| Formula | Space group | Functional | Remark | Result | measured |
|---|---|---|---|---|---|
| Ti5Sb | Cmmm | r2SCAN meta-GGA | - | site magnetic moment (max.) 0.87 μB; μ_0M_s 0.00 T; modulus of the electron spin polarization P(EF) 0.00 %; energy of the lowest non-ferromagnetic order relative to the ferromagnetic state -8 meV per magnetic atom | - |
| SrIrF6 | R-3 | r2SCAN meta-GGA | the magnetic order is undecided | site magnetic moment (max.) 0.52 μB; μ_0M_s 0.09 T; energy of the lowest non-ferromagnetic order relative to the ferromagnetic state 0.0 meV per magnetic atom | - |
| LaFe12B6 | R-3m | r2SCAN meta-GGA | - | site magnetic moment (max.) 2.57 μB; μ_0M_s 1.48 T; modulus of the electron spin polarization P(EF) 33 %; energy of the lowest non-ferromagnetic order relative to the ferromagnetic state 81 meV per magnetic atom | ordered moment 0.43 μB (SrNi12B6 type, for Fe, 1.5 K, amplitude-modulated structure, both Fe sites) |
| thortveitite-type manganese pyrovanadate | - | r²SCAN+U | - | site magnetic moment (max.) 4.14 μB; μ_0M_s 0.83 T; energy of the lowest non-ferromagnetic order relative to the ferromagnetic state 1 meV per magnetic atom | Mn2V2O7 (alpha, triclinic, P-1): ordered moment 5.19 μB (single crystal, for Mn, 4 K, single-crystal neutron diffraction refinement) |